r2SCAN run on yttrium niobium oxide Y5Nb2O12 [C2/m] finished: enthalpy of formation = -3.59 eV atom⁻¹
r2SCAN+rVV10 run on V0.067Hg0.933Se [F-43m], random-alloy phase finished: enthalpy of formation = -0.26 eV atom⁻¹
r2SCAN run on γ-brass Ga4Cu9 finished: enthalpy of formation = -0.12 eV atom⁻¹
r2SCAN+rVV10 run on vanadium sulfide V7S12 [C2/m] finished: enthalpy of formation = -1.14 eV atom⁻¹
r2SCAN run on Ba3Al2N4 [Pnna] finished: enthalpy of formation = -1.12 eV atom⁻¹
r2SCAN run on Cu2HgGe0.267Sn0.733S4 [I-42m], random-alloy phase finished: enthalpy of formation = -0.38 eV atom⁻¹
r2SCAN run on Sr1.5Ba0.5Nb5O9 [P4/mmm], random-alloy phase finished: enthalpy of formation = -2.80 eV atom⁻¹
r2SCAN+rVV10 run on SrIr [R-3m] finished: enthalpy of formation = -0.26 eV atom⁻¹
r2SCAN+rVV10 run on SbOF3 [Immm] finished: enthalpy of formation = -2.14 eV atom⁻¹
r2SCAN+rVV10 run on Pt2CrS6 [C2/m] finished: enthalpy of formation = -0.51 eV atom⁻¹
r2SCAN+rVV10 run on RhGeTe3 [R-3] finished: enthalpy of formation = -0.30 eV atom⁻¹
r2SCAN run on NiAs-type PtSb [P6_3/mmc] finished: enthalpy of formation = -0.43 eV atom⁻¹; vs experimental value: formation enthalpy -105 kJ/mol, or -0.545 eV/atom (298.15 K, direct synthesis calorimetry)
r2SCAN+rVV10 run on lithium indium chloride LiInCl4 [C2/m] finished: enthalpy of formation = -1.67 eV atom⁻¹
r2SCAN run on MgMo0.1W0.9O4 [P2/c], random-alloy phase finished: enthalpy of formation = -2.64 eV atom⁻¹
r2SCAN+rVV10 run on ThS2Cl2 [C2/m] finished: enthalpy of formation = -1.95 eV atom⁻¹
r2SCAN run on hafnium carbide Hf6C5 [C2/m] finished: enthalpy of formation = -1.04 eV atom⁻¹